Computed values

Calculations on NiCuAs [P4/nmm] (keeping the NiZnAs lattice) with PBEsol+DMFT yield a largest lasting moment of a d shell in the paramagnet of 0.094 μB, a largest instantaneous moment of a d shell of 0.991 μB and a mass enhancement of the quasiparticles of 1.237. Calculations on MoSiC2 [P3m1] with DFT-r2SCAN yield a volume of 11.5 Å³/atom. Calculations on LaTa2Ge2 [I4/mmm] with MACE-MPA-0 (machine-learned potential) (remark: without LO-TO splitting) yield a top optical phonon of 207 cm-1. With HISS+SOC, we obtain for chalcopyrite CdGeAs2 [I-42d] (at 2 GPa) a theoretical smallest direct gap of 1.037 eV. In the lab, CdGeAs2 (I-42d) at ambient pressure shows a band gap of 0.53 eV (0 K). Calculations on TaW3CN3 [P3m1] with DFT-PBEsol yield an energy of formation of -0.17 eV/atom. With PET-MAD-S 1.6 (machine-learned potential), we obtain for thortveitite-type In2Si2O7 (under uniaxial strain of +2% in the [001] direction, other dimensions fixed) an energy relative to the unstrained cell of 3.404 meV/atom and a uniaxial stress, positive in tension of 4.513 GPa. Calculations on CsRbTe [P4/nmm] (biaxially strained by +1.5% in the (001) plane) with DFT-PBEsol yield a theoretical band gap of 1.84 eV. With MS2, we obtain for Sc2NO [R-3m] an energy of formation of -2.66 eV/atom. Calculations on RuPt [P4/mmm] (keeping the CoPt lattice) with DFT (LDA) yield a lowest optical phonon at the zone centre (negative if imaginary) of 218.1 cm⁻¹. Calculations on TiNb2 [I4/mmm] with DFT-r2SCAN yield a density of states within about 0.4 eV of the Fermi level of 1.536 states/eV per atom. Calculations on orthorhombic HgO (+2% (001) biaxial strain, out-of-plane dimension fixed) with r²SCAN+D3(BJ) (remark: without LO-TO splitting) yield a top optical phonon of 600 cm-1. Calculations on HfTi2Fe3Al6 [Imm2] (on the lattice of HfTi2Ru3Al6) with PET-OMat-S (machine-learned potential) (remark: without LO-TO splitting) yield a top optical phonon of 368 cm-1. Calculations on A15 V3Ga (shear strain of +3.6% between the [110] and [001] directions) with DFT-r2SCAN (remark: without LO-TO splitting) yield a top optical phonon of 266 cm-1. Calculations on Ta3MoGe2C2 [P3m1] with DFT-PBEsol yield an energy of formation of -0.47 eV/atom. Calculations on BaMn2Pb2 [Fmmm] with PBEsol+DMFT yield a largest lasting moment of a d shell in the paramagnet of 3.701 μB and a largest instantaneous moment of a d shell of 3.802 μB. With rVV10, we obtain for Ti4S5Te3 [P3m1] (+2.4% uniaxial strain along [11-20]) a density of states within about 0.4 eV of the Fermi level of 0.585 states/eV per atom, an energy relative to the unstrained cell of 3.192 meV/atom and a uniaxial stress, positive in tension of 1.940 GPa. With r²SCAN+rVV10+SOC, we obtain for ordered Cd0.4Zn0.6S0.6Se0.4 [R3m] a volume of 22.7 Å³/atom. With TASK, we obtain for Cs2Cu2SSe [Amm2] a mean electron mass of 0.44 m_e. With DFT-r2SCAN, we obtain for Zn2As [P4/nmm] a density of 6.534 g/cm³, a mean distance to the nearest neighbour of 2.635 Å, a lattice constant a of 3.997 Å, a lattice constant c of 6.544 Å and a mean distance from the Zn site to its first shell of neighbours of 2.837 Å. Calculations on FrGe2F5 [I4/mmm] with MS0 yield an energy of formation of -2.07 eV/atom. With PET-OMat-S (machine-learned potential), we obtain for Fe2In3 [P-3m1] a bulk modulus of 69 GPa. Calculations on Ga3SbN2 [Cmc21] with DFT-HSE06 yield a density of 6.381 g/cm³, a mean distance to the nearest neighbour of 2.095 Å, a lattice constant a of 10.72 Å, a lattice constant b of 6.086 Å, a lattice constant c of 5.726 Å and a mean distance from the Sb site to its 4 nearest neighbours of 2.604 Å. Calculations on M-YTaO4 [C2/c] with MACE-MPA-0 (machine-learned potential) yield a volume of 12.7 Å³/atom. As measured, YTaO4 (P2/c) has a volume of 12.22 Å³/atom (diffraction). Calculations on 2H-SiC [P63mc] (biaxially strained by -0.75% in the (11-20) plane) with DD-r²SCANH yield a theoretical band gap of 3.46 eV. As measured, unstrained SiC (2H, P63mc) has a band gap of 3.2 eV. With DFT-r2SCAN, we obtain for LiLuPtSn [F-43m] a volume of 18.1 Å³/atom. With DFT-PBEsol, we obtain for Zr5Mo2 [I4/mmm] a density of states within about 0.2 eV of the Fermi level of 1.553 states/eV per atom. With TPSS, we obtain for SrMgIn2 [Fm-3m] a volume of 27.5 Å³/atom. Calculations on Lu3HfPd4 [Cm] with DFT-PBEsol yield a volume of 19.6 Å³/atom. With DFT-HSE06, we obtain for Y2Ru3Ni [R-3m] (keeping the Sc2Ru3Ni lattice) a density of states within about 0.2 eV of the Fermi level of 0.386 states/eV per atom. Calculations on Pd2B [C2/m] with HSEsol yield a density of states within about 0.2 eV of the Fermi level of 0.284 states/eV per atom. Calculations on ordered HgS0.25Se0.5Te0.25 [Pmm2] (keeping the Cd4SSe2Te lattice) with Stillinger-Weber (force field) yield a lowest optical phonon at the zone centre (negative if imaginary) of 40.33 cm⁻¹. With DFT (LDA), we obtain for HfZrSnTe6 [P3m1] a theoretical band gap of 0.00 eV.